DFT results

Within HSE06, rutile SnO2 is found to have a volume of 12.0 Å3/atom. Measurements on it find a volume of 11.97 Å³/atom (diffraction).
rock-salt SrTe in Fm-3m was studied in revTPSS, where its enthalpy of formation equals -1.85 eV per atom.
LaOs2 in P63/mmc was studied in vdW-DF2, where its magnetic moment equals 0.00 μB per atom.
Within r2SCAN-L, zinc-blende BeTe is found to have a calculated electronic band gap of 2.33 eV. As measured, it has a band gap of 2.8 eV (zinc blende, 300 K, indirect, optical reflection).
Within r2SCAN, Co3O4 in Fd-3m is found to have a cohesion energy of 4.98 eV per atom. In experiments on it, the cohesive energy is 3162 kJ/mol (standard enthalpy of atomisation at 298 K).
Within rev-vdW-DF2, gadolinium gallium garnet (Gd3Ga5O12) is found to have a longitudinal acoustic velocity (vL) of 6.16 km/s, a transverse sound velocity of 3.37 km/s and a Debye temperature (ΘD) of 488 K. In the lab, Gd3Ga5O12 (Ia-3d) shows a longitudinal speed of sound of 6.4 km/s (garnet, single crystal, 293 K, Hill average of single-crystal constants, adiabatic, ultrasonic pulse), a transverse speed of sound of 3.528 km/s (garnet, single crystal, 293 K, Hill average of single-crystal constants, adiabatic, ultrasonic pulse) and a Debye temperature of 512 K (garnet, single crystal, from elastic constants, from measured elastic constants, Brillouin scattering).
CdCl2-type CoCl2 in R-3m was studied in optB88-vdW (remark: in its own antiferromagnetic order), where its magnetic moment equals 0.00 μB per atom.
2D layered perovskite Cs3Sb2I9 was studied in r2SCAN, where its volume equals 47.5 Å3/atom. Experimentally, Cs3Sb2I9 (P-3m1) has a volume of 46.04 Å³/atom (diffraction).
ZrMo2 Laves phase was studied in rev-vdW-DF2, where its polycrystalline shear modulus G equals 57.7 GPa, its polycrystalline elastic modulus E equals 158 GPa, its polycrystalline Poisson's ratio ν equals 0.367, its elastic stiffness c11 equals 263 GPa, its elastic stiffness c12 equals 164 GPa and its elastic stiffness c13 equals 164 GPa. In the lab, it shows a shear modulus of 66.1 GPa (C15 Laves, polycrystal, corrected for porosity, sample contains 5% Mo, pulse-echo ultrasound).
LiBaB9O15 in R-3c was studied in r2SCANh, where its calculated electronic band gap equals 7.11 eV.
Within PBE0, Ba3Ho2P4S16 in Pbcn is found to have an enthalpy of formation of -1.34 eV per atom.
Within revTPSS, La3CuGeSe7 in P63 is found to have an enthalpy of formation of -1.49 eV per atom.
Within BEEF-vdW, beta-GaS is found to have an enthalpy of formation of -0.67 eV per atom. In experiments on GaS (P63/mmc), the formation enthalpy is -210 kJ/mol (298 K).
Within HSEsol, A15 Nb3Sn is found to have an enthalpy of formation of -0.30 eV per atom. In experiments on NbSn0.3333 (alloy, Pm-3n), the formation enthalpy is -21.59 kJ/mol (298 K, Knudsen effusion mass spectrometry at high temperature).
NaCaB5O6(OH)6·5H2O in P-1 was studied in r2SCAN0, where its polycrystalline shear modulus G equals 18.9 GPa, its polycrystalline elastic modulus E equals 48.9 GPa, its polycrystalline Poisson's ratio ν equals 0.291, its elastic stiffness c11 equals 82.2 GPa, its elastic stiffness c12 equals 18.4 GPa and its elastic stiffness c13 equals 19.9 GPa.
Within r2SCAN, bismuthinite (Bi2S3) (remark: the highest polar mode's) is found to have a zone-center transverse-optic mode frequency ωTO of 305 cm-1.
Within optB88-vdW, monoclinic CsH2PO4 in P21/m is found to have an elastic stiffness c33 of 42.0 GPa, an elastic stiffness c44 of 10.1 GPa and an elastic stiffness c66 of 10.6 GPa.
Sn2P2S6 in Pc was studied in vdW-DF3-opt2, where its enthalpy of formation equals -0.41 eV per atom.
Within BLYP, delafossite CuAlO2 in R-3m (remark: of the electrons alone, at long wavelengths) is found to have a refractive index of 2.29 and a n_max − n_min of 0.263.
CaFeSi2O6 in C2/c was studied in PBE+D3, where its electronic contribution to the dielectric constant equals 15.0.
Within HSE06, inverse Heusler Fe2CoSi is found to have a site-resolved spin magnetic moment of Fe of 3.09 μB and a site-resolved spin magnetic moment of Co of 1.67 μB.
spinel CdCr2Se4 was studied in revPBE+D3 (remark: D3 may have made this false), where its enthalpy of formation equals -0.64 eV per atom.
tetragonal CeC2 in I4/mmm was studied in r2SCAN+rVV10, where its site-resolved spin magnetic moment of Ce equals 0.69 μB. As measured, CeC2 (I4/mmm) has an ordered moment of 1.74 μB (for Ce, 5 K, neutron powder diffraction).
Within r2SCAN+D3, schreibersite (Fe3P) is found to have a site-resolved spin magnetic moment of Fe of 2.63 μB. In the lab, it shows an ordered moment of 1.84 μB (Fe3P type, for Fe, Fe(II) site, neutron diffraction).
NiSO4·H2O in C2/c was studied in LAK, where its unit-cell edge length a equals 6.870 Å, its b equals 7.607 Å, its c equals 7.444 Å and its unit cell parameter beta equals 116.95 °. As measured, it has a = 6.829, b = 7.605, c = 7.463 Å (monoclinic kieserite type (alpha), single crystal, 293 K, C2/c setting, single-crystal XRD, on the paper's own axes).
Within HSE06+D3, spinel FeCr2S4 (remark: D3 may have made this false) is found to have a volume of 17.7 Å3/atom. Measurements on FeCr2S4 (Fd-3m) find a volume of 17.83 Å³/atom (diffraction).
Within r2SCAN+D4, Heusler Ru2VSi is found to have a site-resolved spin magnetic moment of V of 0.93 μB.
Within optB88-vdW, ZrGeO4 in I41/a is found to have a calculated electronic band gap of 3.82 eV.
KOs2O6 in Fd-3m was studied in RPBE, where its longitudinal acoustic velocity (vL) equals 6.02 km/s, its transverse sound velocity equals 3.53 km/s and its Debye temperature (ΘD) equals 471 K. When KOs2O6 (Fd-3m) is measured, the Debye temperature is 280 K (β-pyrochlore).
monoclinic Cu6Sn5 was studied in B3LYP, where its unit-cell edge length a equals 11.302 Å, its b equals 7.450 Å, its c equals 10.136 Å and its unit cell parameter beta equals 98.85 °. When it is measured, a = 11.022, b = 7.282, c = 9.827 Å (on the paper's own axes).
TlGaTe2 in I4/mcm was studied in HSE06+D3, where its calculated electronic band gap equals 0.62 eV. Measurements on TlGaTe2 (I4/mcm) find a band gap of 0.84 eV (thermal gap from electrical transport).
double perovskite Ca2AlTaO6 was studied in r2SCANh (remark: of the electrons alone, at long wavelengths), where its refractive index equals 1.96 and its n_max − n_min equals 0.0129.